First-principles data

According to DFT-r2SCAN, L21 HfMnRh2 has a cell volume per atom of 15.6 Å³ per atom.

At the DFT-HSE06 level, monoclinic LiNbO3 (C2/m, monoclinic) shows a computed smallest direct gap of 4.35 eV. As measured, LiNbO3 (R3c) has a smallest direct gap of 4.12 eV (optical absorption).

At the DFT-r2SCAN level, KMgBrCl2 (P4/mmm) shows a computed smallest direct gap of 5.06 eV.

According to r²SCAN0, trigonal Li2ZrF6 has a computed smallest direct gap of 10.54 eV, a mass density of 3.76 g cm⁻³ and a signed distance to the hull of all other phases (positive above) of -6 meV/atom.

According to DFT-r2SCAN, B9O (Cmcm) has a formation enthalpy of -0.51 eV/atom.

According to r²SCAN+rVV10, cubic Tl2ReCl6 (Fm-3m, cubic) has a formation enthalpy of -1.16 eV/atom.

According to DFT-HSE06, triclinic Ca2MnO2(OH)3 (P-1, triclinic) has a computed smallest direct gap of 4.26 eV and a mass density of 2.86 g cm⁻³.

According to r²SCAN+rVV10, tetragonal LiMnS2 (I-42d, tetragonal) has a maximum local magnetic moment of 3.51 μB, a saturation magnetisation μ_0M_s of 0.00 T, a magnitude of the spin polarization at the Fermi level of 0.0 % and a lowest energy among non-FM spin configurations, referenced to FM of -6.9 meV per magnetic atom.